First-principles data

Q: What does PBE give for Hf₂MoN₄V (P4mm) (remark: not the ground state)?
A: The cell volume per atom is 10.8 Å3/atom.

Task: estimate the PBEsol result for HfO₆Sr₂Zr (P4/mmm) (in the unit cell of Ba₂HfZrO₆).
Answer: GH 91.91 GPa, Young's modulus (Voigt–Reuss–Hill average) 227.7 GPa, elastic tensor component C11 307.0 GPa, elastic tensor component C12 64.45 GPa and elastic tensor component C13 64.46 GPa

Q: What does PBEsol give for PdTi₂Zn (P4/mmm) (under biaxial strain of -1% in the (001) plane)?
A: The cell volume per atom is 15.0 Å3/atom.

Task: estimate the r2SCAN result for cristobalite-type BO₄P (I-4).
Answer: cell volume per atom 10.5 Å3/atom
In the lab, it shows a volume of 10.38 Å³/atom (diffraction).

Q: What does RPBE give for IrO₄Rh (Pmn2₁) (uniaxial strain ε = +1.5% along [100])?
A: The average DOS within approximately ±0.4 eV of the Fermi level is 0.514 states/eV per atom.

Task: estimate the PBEsol result for CGePbSn (P3m1).
Answer: cell volume per atom 22.0 Å3/atom

Q: What does r2SCAN give for PbGe3 (Cm)?
A: The average DOS within approximately ±0.4 eV of the Fermi level is 0.125 states/eV per atom.

Q: What does LDA give for ordered SnS₁.₅Se₀.₅ (Pm) (under biaxial strain of +3% in the (100) plane)?
A: The hole effective mass mh* harmonically averaged over directions is 0.456 mₑ, the total energy per atom referenced to zero strain is 16.32 meV atom⁻¹ and the average of the two in-plane principal stresses (tension taken as positive) is 3.675 GPa.

Task: estimate the PBE+D3(BJ) result for InTe (Fm-3m).
Answer: bulk elastic modulus 47 GPa
Experimentally, it has a bulk modulus of 69.7 GPa (6-coordinate).

Q: What does EAM (force field) give for TiCoNi2Al2 (Amm2) (-1.6% uniaxial strain along [010])?
A: The cell volume per atom is 13.6 Å3/atom.

Q: What does PET-MAD-S 1.6+D3(BJ) (machine-learned potential) give for CdO₆Sn₂Zn (R3) (uniaxial strain ε = +2.4% along [0001])?
A: The total energy per atom referenced to zero strain is 3.276 meV atom⁻¹ and the uniaxial stress (tension positive) is 3.610 GPa.

Task: estimate the PET-OMat-S (machine-learned potential) result for Bi₂CrMn (P-3m1).
Answer: GH 27.63 GPa, Young's modulus (Voigt–Reuss–Hill average) 71.17 GPa, elastic tensor component C11 88.79 GPa, elastic tensor component C12 49.31 GPa, elastic tensor component C13 40.65 GPa and elastic tensor component C33 70.72 GPa